Computed values

formula & space group & case & observed & functional & remark & result \\
\hline
Ag1 Au3 Sr2 & Cm, #8 & V(Ag)×, supercell size: 24 atoms, reference: pure elements & - & DFT-PBEsol & - & formation energy 0.64 eV \\
(110)-oriented Fe1 Ta2 V1 surface & Fm3̄m, #225 & film thickness 6.5 Å & - & DFT-PBEsol & - & work function 4.68 eV \\
Ga3AlPSb3 & - & (11-20) film, about 8 Å thick (on the ordered crystal's own axes) & - & DFT-HSE06 & doubtful: this k-mesh is coarse for a metal & electron affinity 3.73 eV \\
4Hb-TaS₂ & - & freestanding sheet, 2 ML & TaS2 (P-3m1): work function = 5.2 eV & DFT (LDA) & doubtful & work function 6.19 eV \\
NbO-type MoN & - & Cᵢ×, in the molybdenum-rich limit, using a cell of 24 atoms & - & DFT-HSE06 & doubtful: it includes the strain energy of another functional's geometry & formation energy 0.32 eV \\
Bi1 S4 Sb1 Se1 Sn2 & Cm, #8 & - & - & DFT-r2SCAN & - & mean distance from Se to its 4 nearest neighbours 2.919 Å; mean distance from S to its 4 nearest neighbours 2.824 Å \\
Ge1 Mn2 Si1 & P2₁, #4 & - & MnSi0.5Ge0.5 (alloy, B20 cubic chiral, P213): saturation moment per atom = 0.5 μB (high-field magnetization) & DFT-r2SCAN & - & magnetic moment 1.06 μB/atom \\
Ir1 Ni2 & I4/mmm, #139 & Pt(Ir), 20% Pt doping & - & DFT-HSE06 & - & density of states within about 0.4 eV of the Fermi level 0.340 states/eV per atom; spin polarisation near the Fermi level -23.62 % \\
AlNbC2 & R-3m & (11-20) surface, 4.7 Å film & - & WC & - & work function 4.25 eV \\
(100)-oriented Au1 Br6 Cs2 Mn1 surface & I4/mmm, #139 & film thickness 3.9 Å & - & DFT-HSE06 & - & magnetic moment 0.40 μB/atom \\
2H-AlN & - & Cl(N), 1 out of 36 & undoped AlN (P63mc): band gap = 6.1 eV & DFT-PBEsol & - & calculated widest gap near the Fermi level 3.778 eV; calculated gap between filled and empty levels 0.000 eV \\
Mo3 S7 Se1 Ti1 & Pm, #6 & V(Mo)× (next to 4 S and 2 Se), supercell size: 24 atoms, reference: pure elements & - & rVV10 & doubtful: the cell, or its vacuum, may be too small for this result & formation energy 5.07 eV \\
Au3 In2 Ni1 Pd3 & Cm, #8 & - & - & MACE-MPA-0 (machine-learned potential) & - & bulk modulus 123 GPa \\
Cr3 Cu1 Te8 Ti1 & R3m, #160 & - & - & DFT-HSE06 & - & density of states within about 0.4 eV of the Fermi level 0.288 states/eV per atom; spin polarisation near the Fermi level 14.65 %; largest spin moment on one atom 3.349 μB; energy of mixing from Ti4CuTe8 and Cr4CuTe8 in the F-43m structure -14.26 meV/atom \\
(001)-oriented F4 K2 Zn1 surface & I4/mmm, #139 & film thickness 13.0 Å & - & DFT-PBEsol & - & surface energy 0.20 J/m2 \\
β-Nb₂C & - & In(Nb), 1 out of 18 & - & SCAN & doubtful: it includes the strain energy of another functional's geometry & substitution energy 3.09 eV \\
TiCoSi & P21/m & (010) surface, 3.6 Å film & - & vdW-DF2 & doubtful: it includes the strain energy of another functional's geometry & surface energy 1.99 J/m2 \\
Au4 Ba2 In3 Sb1 & C222, #21 & Ga(In) (5-fold site), 1 out of 9 & - & DFT-r2SCAN & - & lattice constant a 6.945 Å; lattice constant b 6.953 Å; lattice constant c 10.88 Å; mean distance from the doped site to its 5 nearest neighbours 2.584 Å; change in volume per atom -1.375 % \\
Cd3 Mg1 S1 Se1 Te4 Zn2 & Cm, #8 & - & - & DFT-PBEsol & - & volume 29.1 Å³/atom \\
(100)-oriented Ag2 Sr1 Zn2 surface & P4/nmm, #129 & film thickness 6.7 Å & - & optB88-vdW & - & density of states within about 0.2 eV of the Fermi level 0.439 states/eV per atom \\
(110)-oriented Au5 Ge1 Zn4 surface & P4/mmm, #123 & film thickness 9.1 Å & - & DFT-r2SCAN & - & work function 4.74 eV \\
BaRu2Ge2 & Fddd & (100) surface, 9.5 Å film & - & DFT-r2SCAN & - & density of states within about 0.2 eV of the Fermi level 0.680 states/eV per atom \\
Ta2 V1 W3 & P4/mmm, #123 & - & - & DFT-r2SCAN & - & density of states within about 0.2 eV of the Fermi level 0.783 states/eV per atom \\
Hf1 O8 Sn2 V1 & Immm, #71 & - & - & PBEsol+SOC & - & magnetic moment 0.08 μB/atom \\